Task: estimate the HSE06@PBE result for the (001) surface of ZrGeO4 (I41/a) (5.3 Å film).
Answer: EA 3.24 eV

Task: estimate the SCAN result for neutral Cu_i in SrCuP (P63/mmc, #194) (24-atom cell, from the pure elements) (remark: doubtful: it includes the strain energy of another functional's geometry).
Answer: formation enthalpy 2.96 eV

Q: What does r²SCAN+D3(BJ) give for Al_Mo (site 2 of 4) in Mo4SSe7 (P3m1, #156) (1 in 12) (remark: doubtful: the moment doesn't fit the electron count, so bands are partly filled on this k-mesh)?
A: The calculated HOMO-LUMO energy gap ΔE_HL is 0.000 eV.

Q: What does PBE+D3(BJ) give for a two-dimensional structure of InS (indium monosulfide) (P63/mmc, #194) (1 layer)?
A: The avg. NN distance r_NN is 2.537 Å, the vertical distance between the top and bottom atoms is 5.190 Å and the lattice parameter a is 3.875 Å.

Q: What does r²SCAN+D3(BJ) give for a two-dimensional structure of AlSe (aluminum monoselenide) (C2/m, #12) (2 layers)?
A: The electron band mass is 0.38 m₀.

Task: estimate the LDA result for a (10-10) slab of NiAs-type SnCu (10.9 Å film) (remark: doubtful).
Answer: density of electronic states g(E) within roughly 0.2 eV on either side of the Fermi level 0.456 states/eV per atom

Task: estimate the r2SCAN result for a (0001) slab of trigonal tellurium (6.0 Å film).
Answer: ionization potential 5.45 eV
In experiments on Te (P3121), the ionisation energy is 4.9 eV (sum of gap and electron affinity).

Task: estimate the revPBE result for C_N (site 2 of 8) in GeSi2N4 (Pm, #6) (1 in 16).
Answer: total spin magnetic moment of the cell 1 Bohr magnetons and maximum local spin moment 0.698 Bohr magnetons

Q: What does PBEsol give for neutral Va_Zn in zinc-blende ZnS (32-atom cell, S-rich)?
A: The formation enthalpy is 2.43 eV.

Q: What does HSE06@PBE give for a two-dimensional structure of 2H-lead iodide (1 layer)?
A: The EA is 3.52 eV.

Task: estimate the LDA result for the (010) surface of Li4Cl3Br (C2/m) (9.1 Å film).
Answer: ionization potential 6.60 eV

Q: What does PBE+D3(BJ) give for a (11-20) slab of CuPt-ordered Ga2PAs (8.0 Å film) (remark: doubtful: it includes the strain energy of another functional's geometry)?
A: The γ_surf is 0.87 J m⁻².

Task: estimate the MS2 result for a (0001) slab of MnCo2 (P-3m1, #164) (11.9 Å film) (remark: doubtful: it includes the strain energy of another functional's geometry).
Answer: γ_surf 2.62 J m⁻²

Q: What does LDA give for LiAlO2 (lithium aluminate) (P41212, #92) (remark: doubtful: it includes the strain energy of another functional's geometry)?
A: The enthalpy of formation is -2.97 eV/atom.
As measured, LiAlO2 (P41212) has a formation enthalpy of -1190 kJ/mol (298 K, Kubaschewski's thermochemical tables).

Q: What does r2SCAN give for neutral Va_Cu (next to 4 Al and 8 Cu) in Cu3Al (Pmmm, #47) (32-atom cell)?
A: The density of electronic states g(E) within roughly 0.4 eV on either side of the Fermi level is 0.278 states/eV per atom.

Q: What does r²SCAN+D3(BJ) give for PbSnI6 (R3, #146)?
A: The direction-averaged hole mass m_h (harmonic mean) is 1.048 m₀.

Task: estimate the LDA (VWN) result for As_S (site 2 of 3) in TaMoS3Se (P3m1, #156) (16.7% As) (remark: doubtful).
Answer: density of electronic states g(E) within roughly 0.4 eV on either side of the Fermi level 0.542 states/eV per atom

Q: What does LDA give for neutral O_i in beta-H2CdO2 (under -1.6% of biaxial strain in the (0001) plane (on the ordered crystal's own axes), 45-atom cell, from the pure elements) (remark: doubtful: it includes the strain energy of another functional's geometry)?
A: The formation enthalpy is 0.34 eV.

Task: estimate the PBE result for WMoTe4 (P-3m1, #164).
Answer: calculated largest eigenvalue gap in the neighborhood of the Fermi level 0.845 eV and calculated HOMO-LUMO energy gap ΔE_HL 0.845 eV

Task: estimate the r²SCAN+rVV10 result for NbMoS4 (Cm, #8) (remark: doubtful).
Answer: density of electronic states g(E) within roughly 0.4 eV on either side of the Fermi level 0.409 states/eV per atom

Task: estimate the HSE06@PBE result for the (010) surface of ZnSiS3 (Cc) (16.7 Å film).
Answer: calculated lowest direct bandgap 3.107 eV

Q: What does HSE06@PBE give for neutral Se_Te (6-fold site) in Sb4Se3Te3 (P-1, #2) (30-atom cell) (remark: doubtful: the k-points may have missed a band edge, or a crossing of bands)?
A: The calculated HOMO-LUMO energy gap ΔE_HL is 0.079 eV.

Q: What does PBEsol give for 2H-aluminum nitride?
A: The calculated band gap E_g is 3.96 eV.
In experiments on it, the band gap is 6.28 eV.

Q: What does PBEsol give for a (11-20) slab of B4 magnesium oxide (8.3 Å film) (remark: doubtful: it includes the strain energy of another functional's geometry)?
A: The γ_surf is 1.47 J m⁻².
Experimentally, MgO (Fm-3m) has a surface energy of 1.2 J/m² (experimental).